Simulation summary

Mn2SiO4 (Pnma) / r2SCAN+U / computed minimum direct band gap 2.80 eV
Lu3AlO6 (R-3) / r²SCAN / heat of formation -3.71 eV per atom
ZnGaPS (R3m) / AFQMC on cohesion (with the RPA's size correction) / atomisation energy per atom calculated with AFQMC 3.462 eV per atom / fraction of the cohesive energy due to electron correlation 42 %
SnSe3 (P21/m) / optB86b-vdW / density 5.36 g/cc / energy above the lowest-energy combination of other phases 85 meV per atom / DOS at E_F 0.09 per eV per atom
Co4Pt3 (I4/mmm), (107) surface / r²SCAN (remark: perhaps lowered by a distortion) / surface energy σ 1.77 J/m2
Ti3GeC2 (P63/mmc), no spin / r²SCAN / density 5.42 g/cc / cohesion energy 6.48 eV per atom / DOS at E_F 0.325 per eV per atom [experiment: Ti3GeC2 (P63/mmc): density 5.55 g/cm³ (theoretical density from lattice parameters)]
Cr2F5 (C2/c) / r²SCAN / average volume per atom 12.7 A^3/atom [experiment: volume 12.85 Å³/atom (diffraction)]
Ba3Sb2P(11-20) surface (P-62m) / r²SCAN / surface energy σ 0.51 J/m2
Al2BiSb (I-42d) / HSE06 with spin-orbit coupling / computed E_g 0.71 eV
c-BAs / PBEsol / density 5.25 g/cc / energy above the lowest-energy combination of other phases 61 meV per atom [experiment: density 5.22 g/cm³ (zincblende, 300 K)]
rock salt LiI, NM calculation / r²SCAN / density 4.07 g/cc / cohesion energy 2.78 eV per atom [experiment: LiI (Fm-3m): density 4.061 g/cm³ (single crystal, 298 K), cohesive energy 536.62 kJ/mol (298.15 K, atomisation enthalpy at 298 K)]
Ti2Ta3B6 (Amm2) / r²SCAN / average volume per atom 10.4 A^3/atom
W2TeSe3 (P3m1) / r2SCAN+rVV10 / heat of formation -0.46 eV per atom
CuGeAsSe (Pca21) / r²SCAN / heat of formation -0.18 eV per atom
Bi2O3 (P-3m1) / AFQMC on cohesion (against r2SCAN) / change in cohesive energy on going from DFT to auxiliary-field QMC 0.07 eV per atom
Na6CeO5 (Cmcm) / the RPA on the volume (on PBEsol's orbitals) / RPA atomic volume 14.47 A^3/atom
Ba2AuIn3 (Cm) / r²SCAN / K_0 37 GPa
La12Ni6Zn(110) surface (Im-3), NM calculation / r²SCAN / surface energy σ 0.80 J/m2
La3Nb8O24 (C2/m) / r²SCAN / magnetization M 0.00 μB/atom
CeOs2B2 (Fddd) / r²SCAN (remark: the magnetic order is undecided) / magnetization M 0.09 μB/atom
K2CaBr4 (Pbam) / HSE06 / computed E_g 5.54 eV
Mg3Te2Se (Cc) / the RPA on formation and cohesion (on r2SCAN's orbitals) / RPA cohesive energy 3.05 eV per atom / formation energy E_f at the RPA level -1.23 eV per atom
Li8Ti4O11 (P1) / r²SCAN / heat of formation -2.72 eV per atom
Ba(BrO3)2 (C2/c) / HSE06 / computed minimum direct band gap 5.95 eV
ZrNbGa(10-10) surface (P63/mmc) / r²SCAN / work function Φ 3.75 eV
MnGaAl2 (I4/mmm) / PBEsol+DMFT at 600 K with a fixed double counting, paramagnetic / band gap of the paramagnetic state from DMFT 0.0 eV / largest equal-time local moment ⟨m_z²⟩^(1/2) from dynamical mean-field theory (DMFT) 2.66 μB / long-time μ_loc (DMFT) 2.08 μB
Mg3WO6 (R3) / HSE06 / magnetization M 0.00 μB/atom
CuBeGaSe3 (Cm), (112) surface / r2SCAN+rVV10 / surface energy σ 0.61 J/m2
TiGeO4 (Cmmm) / r²SCAN / shear elastic modulus 134 GPa / Young's modulus E 338 GPa
MoZn7 (Fm-3m) / r²SCAN / heat of formation -0.01 eV per atom
ScIrO4 (P21/c) / r2SCAN+DMFT at 600 K / smaller of the magnetic-ion shares of the valence and conduction band edge states in DMFT, taken as 0 when no gap exists or a wide band sets it 0.00 %
Li4B2O5 (C2/c) / derived from AFQMC on cohesion (with the RPA's size correction) / correlation contribution to E_coh 1.53 eV per atom